DFT results

[PET-OMat-S (machine-learned potential)] Ga5Au2SnSb (Imm2) (remark: without LO-TO splitting): top zone-centre optical mode = 157 cm⁻¹
[rev-vdW-DF2] Pd2Co3In3 (P-62m): electronic DOS in a window of about ±0.2 eV centered on the Fermi energy = 1.132 states/eV per atom, spin polarization near EF = -66.97 %, maximum site-projected spin moment = 1.379 Bohr magnetons
[mTASK] Ni3Ge4 (C2/m): electronic DOS in a window of about ±0.2 eV centered on the Fermi energy = 0.359 states/eV per atom
[PBEsol] IrCo2NiAl4 (R-3m): calculated band gap = 0.00 eV
[evGW0@r2SCAN] Ge4SeTe3 (Pmc21), +1.5% biaxial strain in the (001) plane: calculated direct gap Eg,dir = 0.630 eV
[HSE06] BaTeWO6 (P3): mean atomic volume = 16.6 Å³/atom
[PBE+U] CsCoZrF7 (Cmcm): E_f = -3.39 eV atom⁻¹
[r2SCAN] PbTe (P63/mmc), -1% uniaxial strain along [0001]: mean atomic volume = 35.4 Å³/atom; vs observed: unstrained PbTe (Fm-3m): volume 33.90 Å³/atom (diffraction)
[optPBE-vdW] Cs2CaCd2S4 (C2/m): calculated direct gap Eg,dir = 1.861 eV
[r2SCAN] PbAs2S4 (R-3m): average electron effective mass = 0.23 m0
[PBEsol] Sr2MgAsPO8 (R3m): E_f = -2.41 eV atom⁻¹
[PET-OMat-S+D3(BJ) (machine-learned potential)] Rb2SeCl4Br2 (I4/mmm): bulk modulus B0 = 14 GPa
[HSE06] Ca4CdPb2 (R-3m): E_f = -0.55 eV atom⁻¹
[SevenNet-l3i5 (machine-learned potential)] Rb2Sn2AsBi (P3m1) (remark: without LO-TO splitting): top zone-centre optical mode = 153 cm⁻¹
[HSE06] Ba5BiAsO2 (Cm), cell parameters taken from Ba5BiSbO2: average electron effective mass = 0.20 m0
[HSE06] Ti3TaC3 (Cmcm), (010) plane strained biaxially by +1.6%: electronic DOS in a window of about ±0.4 eV centered on the Fermi energy = 0.293 states/eV per atom, strain energy per atom = 9.190 meV per atom, mean in-plane normal stress in the tension-positive convention = 7.646 GPa
[HSE06] strontium metatantalate (P-31m), (10-10) plane strained biaxially by +1.2%: mean atomic volume = 14.7 Å³/atom; vs observed: unstrained SrTa2O6 (Pnma): volume 13.12 Å³/atom (diffraction)
[PBEsol] Na4HgP2 (R-3m), uniaxially strained by -1.5% along [0001]: mean atomic volume = 25.6 Å³/atom; vs observed: unstrained Na4HgP2 (R-3m): volume 26.32 Å³/atom (diffraction)
[PET-MAD-S 1.6 (machine-learned potential)] SrPbH6 (R-3) (remark: without LO-TO splitting): top zone-centre optical mode = 1326 cm⁻¹
[HSE06] GaAl2P3 (P3m1), uniaxially strained by -0.8% along [0001]: calculated band gap = 2.28 eV
[PET-OMat-S (machine-learned potential)] IrAg2Cu2Al5 (Cm) (remark: without LO-TO splitting): top zone-centre optical mode = 366 cm⁻¹
[r2SCAN] CsSn2Br5 (I4/mcm), uniaxial strain ∥ [110]: +3%, transverse dimensions constant: mean nearest-neighbour (NN) spacing = 2.892 angstrom, min. Br–1NN distance = 2.703 angstrom, maximum distance from Br to its first-shell neighbors = 3.207 angstrom
[vdW-DF-cx] LiCaLuF6 (P3), uniaxially strained by -0.8% along [1-100]: calculated direct gap Eg,dir = 8.058 eV
[PBEsol] ordered Mg0.5Cd0.5SiAs2 (Fmm2): calculated band gap = 0.00 eV
[vdW-DF2] ordered ZnS0.6Se0.4 (R3m), uniaxially strained by -2.25% along [0001]: calculated band gap = 1.15 eV
[r2SCAN] W5Mn3 (P4/mmm): net magnetic moment μ = 0.58 μB per atom
[LMBJ] TlI-type stannous sulfide, (010) plane strained biaxially by +1%: average electron effective mass = 0.27 m0; vs observed: unstrained SnS (Pnma): electron mass 0.45 m_e (density-of-states, approximate)
[r2SCAN] Cr3Mn (Cmcm), on the lattice of Cr3Ru: calculated band gap = 0.00 eV
[HISS] NbPt2Ni (I4/mmm): bulk modulus B0 = 284 GPa
[rVV10] C6H8N2O2Se (P21/c), cell parameters taken from C6H8N2O2S: calculated direct gap Eg,dir = 2.472 eV
[PET-OMat-S (machine-learned potential)] LaInSe2 (Pm): E_f = -1.38 eV atom⁻¹
[HSE06] Hf4NbVSe6Te6 (P1): calculated band gap = 0.00 eV